formula  space group  case  method  remark  result  measured
WZ AlAs  -  (0001)-plane biaxial strain: +2%  PBE  -  volume per atom 24.3 Å^3/atom  unstrained AlAs (F-43m): volume = 22.67 Å³/atom (diffraction)
Ta2VN3  No. 174  (0001)-plane biaxial strain: -0.75%  LDA  -  volume per atom 10.2 Å^3/atom  -
Pt2ZnAg  No. 123  (001)-plane biaxial strain: -2%  MACE-MPA-0 (machine-learned potential)  -  minimum optical phonon frequency ω_min at the Γ point (imaginary modes negative) 90.84 cm⁻¹  -
GaAlAs2  P4/mmm  -  PET-OMat-S (machine-learned potential)  -  volume per atom 19.1 Å^3/atom  -
Ba4Nb2O9  No. 176  -  PBE0  -  calculated smallest valence-to-conduction band gap at the same k-point 5.948 eV  -
hcp Hf  -  -  PBEsol  -  DOS within ~0.2 eV of E_F 0.795 states/eV per atom; average Fermi velocity 3.948 10⁵ m/s  -
sphalerite (ZnS)  -  uniaxial strain ∥ [110]: -2.4%  r2SCAN  -  volume per atom 19.2 Å^3/atom  unstrained ZnS (F-43m): volume = 20.51 Å³/atom (diffraction)
wurtzite GaAs  P63mc  +1.2% biaxial strain in the (0001) plane  PET-OMat-S+D3(BJ) (machine-learned potential)  -  minimum optical phonon frequency ω_min at the Γ point (imaginary modes negative) 49.94 cm⁻¹  -
L10-ordered GaMn  -  -  PBEsol  not the ground state  net spin moment 0.00 Bohr magnetons per atom  -
InGaAlN3  No. 8  -  PBE  -  volume per atom 12.7 Å^3/atom  -
ordered ScGa0.5Al0.5O3  No. 8  using the In2GaAlO6 cell parameters  PBEsol  doubtful  hole effective mass m_h* harmonically averaged over directions 2.405 m0  -
ordered Cd0.5Zn0.5Se  No. 186  (0001)-plane biaxial strain: +1.5%  PET-OMat-S (machine-learned potential)  -  volume per atom 27.2 Å^3/atom  -